First-principles data

Experiment gives AlGaO3 (alloy, R-3c) a band gap of 6.45 eV (film, XPS energy-loss onset). PBE+D3(BJ) predicts that AlGaO3 (11-20) (R3c) (thickness t = 4.9 Å) has a calculated band gap of 2.17 eV.
BLYP gives FeLiN (11-20) (P6_3mc) (thickness t = 7.3 Å) (remark: doubtful) a calculated band gap of 0.00 eV.
In experiments on Si0.5Ge0.5 (alloy, amorphous), the optical gap is 1.45 eV (film, hydrogenated a-Si,Ge:H, about 50 at.% Ge, glow discharge, Tauc plot). PW91 gives zinc-blende Si0.5Ge0.5 a calculated band gap of 0.62 eV.
GGA-PBEsol predicts that GaIn6ScO12 (R3) has a calculated band gap of 1.69 eV.
GGA-PBEsol gives the (100) surface of Sr4MgZnN4 (Cmmm) (10.8 Å film) a calculated band gap of 0.19 eV.
Experiment gives Bi2Se3 (R-3m) a band gap of 0.28 eV (tetradymite type). PBEsol+D3 predicts that rhombohedral Bi2Se3 (R-3m) (remark: doubtful: the gap is so narrow that the bands may be crossed or inverted) has a calculated band gap of 0.12 eV.
r²SCAN gives Al4NiMo (I4/mmm) a calculated band gap of 0.00 eV.
revPBE predicts that VAlC2 (P6_3mc) has a calculated band gap of 0.59 eV.
GGA-PBEsol predicts that GaIn2As3 (100) (Imm2) (thickness t = 8.4 Å) has a calculated band gap of 0.94 eV.
rVV10 predicts that a (001) film of Co (about 10 Å thick, with Cu for the outermost Co) has a calculated band gap of 0.00 eV.
GGA-PBE predicts that Al6P3SbAs2 (Pm) has a calculated band gap of 0.71 eV.
As measured, GeBi2Te4 (R-3m) has a band gap of 0.2 eV. HSE gives GeBi2Te4 (R3m) (remark: doubtful: the k-points may have missed a band edge, or a crossing of bands) a calculated band gap of 0.49 eV.
HSE06@PBE gives AlGaInAs3 (P6_3mc) a calculated band gap of 0.83 eV.
r2SCANh gives VTlO3 (010) (Pbcm) (thickness t = 11.0 Å) a calculated band gap of 3.71 eV.
HSE06@PBE predicts that a sheet of HfSSe (P3m1) (2 layers) has a calculated band gap of 1.44 eV.
As measured, bulk ZnO (P63mc) has a band gap of 3.37 eV (300 K). HSE06@PBE predicts that wurtzite ZnO (10-10) (P6_3mc) (thickness t = 5.7 Å) has a calculated band gap of 2.95 eV.